crystal	symmetry	system	theory	mean atomic volume [Å³/atom]	observed
zinc-blende GaAs	F-43m	at 3 GPa	PBE+D3	22.4	GaAs (F-43m) at ambient pressure: volume 22.59 Å³/atom (diffraction)